MACE-MPA-0 (machine-learned potential) run on ordered Al0.125In0.375Ga0.5As (R3m) finished: atomic volume = 26 Å3/atom
DFT-PBE run on ordered Sr0.5Ca0.5ZrO3 (I-42m) finished: atomic volume = 14 Å3/atom
PET-OMat-S (machine-learned potential) run on Hg5CdS6 (P31m) finished: atomic volume = 27 Å3/atom
DFT-PBE run on copper(II) aluminate spinel finished: atomic volume = 10 Å3/atom [lab value: volume = 9.40 Å³/atom (diffraction)]
DFT-PBEsol run on GaScBa2O4F2 (I4/mmm) finished: atomic volume = 14 Å3/atom
PET-MAD-S 1.6 (machine-learned potential) run on ordered PbGeSe0.5STe1.5 (Cm) finished: atomic volume = 29 Å3/atom
PET-MAD-S 1.6 (machine-learned potential) run on zinc-blende SiGe (F-43m) finished: atomic volume = 21 Å3/atom
PET-OMAD-S (machine-learned potential) run on ordered Sn0.25Si0.75 (P-4m2) finished: atomic volume = 23 Å3/atom
SevenNet-0+D3(BJ) (machine-learned potential) run on SiGeN2O (Cc) finished: atomic volume = 13 Å3/atom
DFT-PBE run on tetragonal perovskite strontium zirconium oxide finished: atomic volume = 14 Å3/atom [lab value: SrZrO3 (Pnma): volume = 13.79 Å³/atom (diffraction)]
DFT-PBEsol run on AlGa2SbAs2 (Imm2) finished: atomic volume = 25 Å3/atom
DFT-PBEsol run on PtSnS4 (Imma) finished: atomic volume = 22 Å3/atom